At the GW (G₀W₀@PBEsol) level, 2H-CuInO2 (P63/mmc) shows a theoretical minimum direct band gap of 1.869 eV. According to DFT (LDA), Ca5OS4 (I4/mmm) has a theoretical minimum direct band gap of 1.968 eV. At the HSE06@PBE level, ordered In0.5Al1.5O3 (Cm) shows a theoretical minimum direct band gap of 5.240 eV. In the lab, In0.5Ga0.5N (alloy, wurtzite, P63mc) shows a band gap of 1.75 eV (film, 295 K, optical absorption). According to DFT-PBE, ordered In0.5Ga0.5N (P3m1) (+1.5% (0001) biaxial strain, out-of-plane dimension fixed) has a theoretical minimum direct band gap of 0.402 eV. At the DFT-r2SCAN level, Ba2SbNbTe6 (P-3m1) (remark: doubtful: the gap is so narrow that the bands may be crossed or inverted) shows a theoretical minimum direct band gap of 0.090 eV. According to DFT-PBEsol, SrCaTi2O6 (I-42m) has a theoretical minimum direct band gap of 2.164 eV. At the HSE03 level, zinc blende titanium carbide shows a theoretical minimum direct band gap of 0.915 eV. At the HSE06@PBE level, InAl2GaS6 (R3) shows a theoretical minimum direct band gap of 2.960 eV. Measurements on HfO2 (monoclinic, P21/c) find a smallest direct gap of 5.61 eV (powder, 300 K, diffuse reflectance). According to RPBE, hafnium oxide (HfO2) (Pca21) has a theoretical minimum direct band gap of 4.814 eV. Measurements on InSbSe3 (Pnma) find a band gap of 0.92 eV (optical measurement). At the PBEsol+D3(BJ) level, InSbSe3 (R3m) shows a theoretical minimum direct band gap of 0.371 eV. Experiment gives Rb3Sb (cubic, Li3Bi type, Fm-3m) a band gap of 1.0 eV (p-type). At the revPBE+D3 level, hexagonal rubidium antimonide (P63/mmc) (uniaxially strained by -4.5% along [1-100]) shows a theoretical minimum direct band gap of 0.339 eV. At the PBE+D3 level, a freestanding sheet of PbSn3O4 shows a theoretical minimum direct band gap of 2.792 eV. In experiments on Sn3N4 (Fd-3m), the band gap is 1.6 eV (powder, soft X-ray absorption and emission spectroscopy). At the HSE06@PBE level, spinel tin nitride (Fd-3m) shows a theoretical minimum direct band gap of 1.210 eV. At the HSE06@PBE level, calcite-type lutetium borate (-1% equibiaxial strain in (0001)) shows a theoretical minimum direct band gap of 7.434 eV. At the DFT (LDA) level, InSbSe2Te (R3m) shows a theoretical minimum direct band gap of 0.895 eV. Experiment gives Cs2O (R-3m) a smallest direct gap of 2.2 eV (powder, 4.2 K, optical absorption). At the DFT-PBE level, cesium oxide (Cs2O) (R-3m) shows a theoretical minimum direct band gap of 0.990 eV.